DFT results

1. rhombohedral Ca2Cd3Si (R-3m): PET-OMAD-S (machine-learned potential) Voigt–Reuss–Hill shear modulus 27.36 GPa, VRH-averaged elastic modulus E 69.72 GPa, C11 92.78 GPa, C12 34.47 GPa, C13 32.50 GPa, C33 79.53 GPa
2. hexagonal CdS (P6_3mc), same cell size and shape as CdSe: MACE-MPA-0+D3(BJ) (machine-learned potential) Voigt–Reuss–Hill shear modulus 16.40 GPa, VRH-averaged elastic modulus E 41.17 GPa, C11 50.26 GPa, C12 19.64 GPa, C13 12.65 GPa, C33 61.85 GPa [expt.: unstrained CdS (P63mc): shear modulus = 15 GPa, Young's modulus = 45 GPa, C11 = 90.7 GPa, C33 = 93.6 GPa; unstrained CdS (hexagonal, P63mc): C12 = 53.21 GPa (single crystal, 298 K), C13 = 46.2 GPa (single crystal)]
3. Ba2SbI (P4/mmm): PET-MAD-S 1.6 (machine-learned potential) Voigt–Reuss–Hill shear modulus 15.19 GPa, VRH-averaged elastic modulus E 38.64 GPa, C11 45.45 GPa, C12 25.16 GPa, C13 6.67 GPa, C33 88.90 GPa
4. zinc-blende SiGe (F-43m): PBEsol Voigt–Reuss–Hill shear modulus 56.27 GPa, VRH-averaged elastic modulus E 137.3 GPa, C11 137.7 GPa, C12 53.59 GPa, C44 68.40 GPa
5. tetragonal CdZn4S5 (I-4m2): PET-OMAD-S (machine-learned potential) Voigt–Reuss–Hill shear modulus 29.16 GPa, VRH-averaged elastic modulus E 77.11 GPa, C11 119.2 GPa, C12 35.78 GPa, C13 60.56 GPa, C33 98.38 GPa
6. trigonal ZrTaN2 (P-3m1): PET-OMat-S (machine-learned potential) Voigt–Reuss–Hill shear modulus 134.3 GPa, VRH-averaged elastic modulus E 343.8 GPa, C11 401.0 GPa, C12 132.7 GPa, C13 205.0 GPa, C33 498.2 GPa
7. rhombohedral GaAl6As5Sb2 (R3m): PET-OMat-S (machine-learned potential) Voigt–Reuss–Hill shear modulus 35.05 GPa, VRH-averaged elastic modulus E 87.69 GPa, C11 108.8 GPa, C12 34.15 GPa, C13 29.65 GPa, C33 124.0 GPa
8. TaTi3Si4 (Pmmm): PET-OMat-S (machine-learned potential) Voigt–Reuss–Hill shear modulus 53.47 GPa, VRH-averaged elastic modulus E 142.4 GPa